Simulation summary

monoclinic KO3Cl, strained +0.75% in shear between [100] and [010] by r2SCAN0 -> calculated bandgap 8.23 eV [experimental value: unstrained KO3Cl (P21/m): band gap 8.0 eV (reflection and photoemission yield spectra)]
intermetallic Ru11Rh in Pmm2 by RPBE -> atomic volume 14.0 Å3/atom
ordered Ge0.875Sn0.125 in P3m1, (0001) plane strained biaxially by +1% by r2SCAN+rVV10 -> E(ε) − E(0) 2.434 meV atom⁻¹, avg. in-plane stress (+ = tension) 1.589 GPa
Sc2InGaN4 in Cmmm by rVV10 -> calculated direct band gap 0.422 eV
wurtzite InSb in P63mc, +0.75% uniaxial strain along [1-100] by mBJ -> calculated bandgap 0.26 eV [experimental value: unstrained InSb (ZnS type, F-43m): band gap 0.17 eV (298 K)]
intermetallic MgAg2In in Fm-3m, uniaxial strain ε = -4.5% along [111] by PBEsol -> applied uniaxial stress (σ > 0 for tension) -8.201 GPa
BiSbSeTe2, nanosheet by PBE0@PBE -> calculated direct band gap 2.004 eV
Bi2FeAlO6 in P4/mmm, at 1.5 GPa by optB88-vdW (remark: doubtful) -> maximum site-projected spin moment 1.373 μ_B
TaTi2CN2 in P3m1 by MACE-MPA-0 (machine-learned potential) -> atomic volume 10.5 Å3/atom
cubic potassium tantalate, (001) plane strained biaxially by -2% by PBEsol (remark: doubtful) -> harmonic mean of the directional hole effective masses 1.398 m_0
rhombohedral antimony by PBEsol (remark: doubtful) -> mean density of states in a window of roughly ±0.4 eV centred on EF 0.185 states/eV per atom
ordered Ge0.5Si0.5O2 in P321, P321-ordered, unlike-pair fraction 62% by r2SCAN -> atomic volume 16.6 Å3/atom
Sn2Si4CGe5 in P3m1 by PET-OMat-S (machine-learned potential) -> atomic volume 22.3 Å3/atom
hexagonal GeSb2Te4 in R-3m, on the lattice of SnSb2Te4 by r2SCAN+rVV10 -> calculated direct band gap 0.497 eV
indium gallium aluminum phosphide InGa2Al2P5 in R3m by GFN1-xTB (tight binding) (remark: without LO-TO splitting) -> highest optical phonon frequency at Γ 397 cm⁻¹
ordered W0.5Mo0.5O3 in Pm, (001) plane strained biaxially by +2% by rev-vdW-DF2 -> cell length a 3.919 Å, unit-cell parameter b 3.814 Å, lattice parameter c 7.101 Å, density ρ 6.062 g/cm³, mean nearest-neighbor separation 1.792 Å, shortest Mo nearest-neighbour distance 1.679 Å
zinc oxide Zn3O4 in Fd-3m by PBEsol -> cell length a 8.407 Å, density ρ 5.817 g/cm³, mean nearest-neighbor separation 1.968 Å, shortest Zn nearest-neighbour distance 1.942 Å, d_max from Zn to its first coordination shell 2.034 Å
GaAlBaO3F2 in P-62c by PBEsol -> atomic volume 13.0 Å3/atom
wurtzite copper(I) iodide, uniaxial strain ε = +1.6% along [0001] by GFN1-xTB (tight binding) -> calculated direct band gap 2.658 eV [experimental value: unstrained CuI (F-43m): band gap 2.95 eV (298 K)]
intermetallic CuIn4 in I4/mmm by r2SCAN -> atomic volume 22.5 Å3/atom
BiNbSe2Te2 in P-6m2 by LAK -> mean density of states in a window of roughly ±0.2 eV centred on EF 0.646 states/eV per atom
yttrium niobate (YNbO4) in I-4m2, uniaxial strain ε = +1% along [110] by PBEsol -> E(ε) − E(0) 0.469 meV atom⁻¹, applied uniaxial stress (σ > 0 for tension) 1.085 GPa
Fe13Sn3 in Pm-3m, on the lattice of Fe13Ge3 by PBEsol -> total magnetic moment per atom 1.48 μB per atom
BiTl2SbTe4 in C2/m, uniaxial strain ε = +1.5% along [100] by PBEsol -> calculated bandgap 0.29 eV